Task: estimate the DFT-HSE06 result for TlMg2OsO6 (space group #2).
Answer: largest atom-resolved magnetic moment 1.44 Bohr magnetons and energy advantage of parallel spin alignment over the best alternative arrangement -18 meV per magnetic atom

Q: What does DFT-r2SCAN give for BaCa2MnPHF4 (space group #160)?
A: The largest atom-resolved magnetic moment is 3.22 Bohr magnetons, the saturation magnetization is 0.00 T and the energy advantage of parallel spin alignment over the best alternative arrangement is -226 meV per magnetic atom.

Task: estimate the DFT-r2SCAN result for CaNdNi6 (space group #160) (remark: 4f moments left out; the magnetic order is undecided).
Answer: largest atom-resolved magnetic moment 0.50 Bohr magnetons, saturation magnetization 0.16 T, magnitude of the spin polarization at the Fermi level 47 % and energy advantage of parallel spin alignment over the best alternative arrangement 1 meV per magnetic atom

Q: What does r2SCAN+U give for FeO (iron monoxide) (space group #14)?
A: The largest atom-resolved magnetic moment is 3.30 Bohr magnetons, the saturation magnetization is 0.00 T and the energy advantage of parallel spin alignment over the best alternative arrangement is -71.4 meV per magnetic atom.
As measured, FeO (Fm-3m) has an ordered moment of 4.03 μB (for Fe, for the composition Fe₀.₉₉O, at 8 K, by neutron diffraction, on a powder).

Q: What does DFT-r2SCAN give for Cr4CH3 (space group #221)?
A: The largest atom-resolved magnetic moment is 2.53 Bohr magnetons, the saturation magnetization is 0.06 T and the magnitude of the spin polarization at the Fermi level is 59 %.

Task: estimate the DFT-r2SCAN result for Tl5Gd3O12 (space group P-3m1) (remark: the magnetic order is undecided).
Answer: largest atom-resolved magnetic moment 6.87 Bohr magnetons, saturation magnetization 0.00 T, magnitude of the spin polarization at the Fermi level 0.00 % and energy advantage of parallel spin alignment over the best alternative arrangement -1 meV per magnetic atom

Task: estimate the DFT-r2SCAN result for CoFe3Te4 (space group #10).
Answer: largest atom-resolved magnetic moment 3.17 Bohr magnetons, saturation magnetization 0.00 T, magnitude of the spin polarization at the Fermi level 0.00 % and energy advantage of parallel spin alignment over the best alternative arrangement -52 meV per magnetic atom

Q: What does r2SCAN+U+rVV10 give for BiCoGaO4(O2) (space group #62) (remark: the magnetic order is undecided)?
A: The largest atom-resolved magnetic moment is 0.27 Bohr magnetons, the saturation magnetization is 0.11 T and the energy advantage of parallel spin alignment over the best alternative arrangement is 0.0 meV per magnetic atom.

Task: estimate the DFT-r2SCAN result for Y3MgSn2 (space group #149).
Answer: largest atom-resolved magnetic moment 0.37 Bohr magnetons, saturation magnetization 0.08 T, magnitude of the spin polarization at the Fermi level 25 % and energy advantage of parallel spin alignment over the best alternative arrangement 25 meV per magnetic atom

Task: estimate the r2SCAN+U result for Ga2CrO5 (space group #2) (remark: the magnetic order is undecided).
Answer: largest atom-resolved magnetic moment 1.53 Bohr magnetons, saturation magnetization 0.27 T and energy advantage of parallel spin alignment over the best alternative arrangement -1 meV per magnetic atom

Task: estimate the r2SCAN+U result for Ti2Nb6O11 (space group #12).
Answer: largest atom-resolved magnetic moment 0.63 Bohr magnetons, saturation magnetization 0.00 T and energy advantage of parallel spin alignment over the best alternative arrangement -96.5 meV per magnetic atom

Q: What does DFT-r2SCAN give for CaMn3Au2 (space group #191)?
A: The largest atom-resolved magnetic moment is 4.14 Bohr magnetons, the saturation magnetization is 0.39 T, the magnitude of the spin polarization at the Fermi level is 1 % and the energy advantage of parallel spin alignment over the best alternative arrangement is -82 meV per magnetic atom.

Q: What does r2SCAN+U give for V8O9 (space group #167)?
A: The largest atom-resolved magnetic moment is 2.01 Bohr magnetons, the saturation magnetization is 0.00 T and the energy advantage of parallel spin alignment over the best alternative arrangement is -235 meV per magnetic atom.

Task: estimate the DFT-r2SCAN result for Mn3TiN3 (space group #221).
Answer: largest atom-resolved magnetic moment 3.33 Bohr magnetons, saturation magnetization 0.52 T, magnitude of the spin polarization at the Fermi level 34 % and energy advantage of parallel spin alignment over the best alternative arrangement -80 meV per magnetic atom

Task: estimate the DFT-r2SCAN result for ZrRu2O6 (space group #193).
Answer: largest atom-resolved magnetic moment 1.09 Bohr magnetons, saturation magnetization 0.00 T and energy advantage of parallel spin alignment over the best alternative arrangement -17 meV per magnetic atom

Task: estimate the DFT-PBEsol result for VPd5Te2 (space group #139).
Answer: largest atom-resolved magnetic moment 1.05 Bohr magnetons, saturation magnetization 0.00 T, magnitude of the spin polarization at the Fermi level 0.00 % and energy advantage of parallel spin alignment over the best alternative arrangement -8 meV per magnetic atom